[r2SCAN+rVV10] ZrSiTe [No. 129], P replacing Te, substituted fraction x = 1/16 (remark: doubtful: it includes the strain energy of another functional's geometry): substitution energy E_sub = 0.74 eV
[PBE] HfZrN2(001) slab [No. 59], 16.5 Å thick film: surface energy = 2.01 J/m2
[PBE] SiC [No. 166]: average volume per atom = 11.1 Å3/atom; vs lab value: SiC (R3m): volume = 10.33 Å³/atom (diffraction)
[r2SCAN] rutile TiO2 [P42/mnm], (001) surface, 8.8 Å film: ionization potential (IP) = 6.63 eV; vs lab value: ionisation energy = 7.36 eV (single crystal, (001) face, photoelectron spectroscopy)
[PW91] NbRu2Al(110) slab [No. 123], 8.8 Å thick film (remark: doubtful: it includes the strain energy of another functional's geometry): surface energy = 2.22 J/m2
[HSE06@PBE] wurtzite ZnSe(10-10) slab, 13.8 Å thick film: calculated band gap Eg = 2.69 eV; vs lab value: bulk ZnSe (wurtzite, P63mc): band gap = 2.8 eV (0 K, direct)
[MS2] Sc2TaNbO8 [No. 21] (remark: doubtful): directional harmonic mean hole mass ⟨1/mh*⟩⁻¹ = 1.904 m_e
[PBE] wurtzite InSb [P63mc], (11-20) surface, 9.4 Å film: electron affinity (EA) = 3.84 eV; vs lab value: InSb (zincblende, F-43m): electron affinity = 4.59 eV (298 K)
[PBE] Fe3Co2, (0001) film, about 8 Å thick ({111} on the underlying cubic axes), with Ni for the outermost Co: E_vac − EF = 4.38 eV
[r2SCAN+rVV10] MgSc [No. 123] (remark: doubtful: the cell and its end members may not have kept one structure): alloy formation energy referenced to the P63/mmc phases of scandium and magnesium = -57.15 meV atom⁻¹
[LDA] Li2PdH4(101) slab [No. 139], 11.0 Å thick film: surface energy = 0.33 J/m2
[PBEsol] GaAlNAs [No. 160]: lattice parameter a = 3.501 Å, c = 18.10 Å
[LDA] MnP-type PdSi [Pnma], (100) surface, 11.1 Å film: N(E) within ~0.2 eV of EF = 0.360 states/eV per atom
[PET-OMat-S (machine-learned potential)] Al5GaSb6(010) slab [No. 8], 6.6 Å thick film: surface energy = 0.56 J/m2
[revPBE] Ti2GeO6 [No. 21] (remark: doubtful: it includes the strain energy of another functional's geometry): ΔH_mix relative to TiO2 (P6222) and GeO2 (P6222) = -20.08 meV atom⁻¹
[LDA] Sb2SeTe2 [No. 160], sheet, 1-layer (remark: doubtful): ionization potential (IP) = 5.16 eV
[PBE] B2 TaW: average volume per atom = 17.0 Å3/atom
[optB88-vdW] Ti6Ni7Ga16 [No. 225], neutral Ni self-interstitial, 29-atom supercell, elemental reference states (remark: doubtful: it includes the strain energy of another functional's geometry): formation energy = -0.76 eV
[PBE+D3(BJ)] CoNiO4 [No. 10], sheet, 2 ML: E_vac − EF = 7.67 eV
[SevenNet-0 (machine-learned potential)] Ge3N4 [I-43d], neutral Ge vacancy, 28-atom cell, N-rich: formation energy = 8.17 eV
[PBEsol] Ca2N, (11-20) film, thickness of about 9 Å, with substitution of the outermost Ca by Ba: E_vac − EF = 2.02 eV
[HSE06] Ge3Si3N8 [Imm2]: calculated max. energy gap near EF = 3.338 eV, calculated E_LUMO − E_HOMO = 3.338 eV
[PBEsol] VNbO4(110) slab [No. 109], 7.0 Å thick film: E_vac − EF = 5.28 eV
[PBE] TaC, (110) film, ≈9-Å-thick layer: N(E) within ~0.2 eV of EF = 0.365 states/eV per atom
[r2SCAN] PdPt3SiGe3 [No. 107]: N(E) within ~0.4 eV of EF = 0.197 states/eV per atom, ΔH_mix relative to Pd4SiGe3 (I4mm) and Pt4SiGe3 (I4mm) = -1.514 meV atom⁻¹
[RPBE] LaLuO3 [No. 11] (remark: doubtful: it includes the strain energy of another functional's geometry): heat of formation = -3.29 eV/atom
[PBE+D3(BJ)] TiSnS2Te2 [P3m1], neutral S vacancy (next to 3 Ti), 24-atom cell, from the pure elements: formation energy = 3.59 eV
[PBE] Sc2InN3, (001) film, film thickness ~10 Å, {110}-oriented with respect to the parent cubic axes, Al in place of the outermost Sc: electron affinity (EA) = 4.76 eV
[PBEsol] Mg4ZnO5 [No. 166], Li replacing Zn, substituted fraction x = 1/4: lattice parameter a = 2.978 Å, c = 36.47 Å, doped-site bond distance d_avg, averaged over the 6 nearest neighbours = 2.140 Å, ΔV_atom/V_atom = -0.854 %
[PBEsol] HgTe(110) slab [No. 216], 14.0 Å thick film: electron affinity (EA) = 4.54 eV; vs lab value: HgTe (F-43m): electron affinity = 5.5 eV
[r2SCAN] SnSiGe2 [P-4m2], Ga substituting for Sn, 12.5% Ga: lattice parameter a = 4.084 Å, c = 5.846 Å, doped-site bond distance d_avg, averaged over the 4 nearest neighbours = 2.448 Å, ΔV_atom/V_atom = -1.455 %
[PBE] Si3CGe2 [No. 156], Sb replacing Si (site 5 of 6), 5.56% Sb-doped (remark: doubtful): total spin moment ms of the cell = 0.338 μB, largest local spin magnetic moment μ_spin = 0.052 μB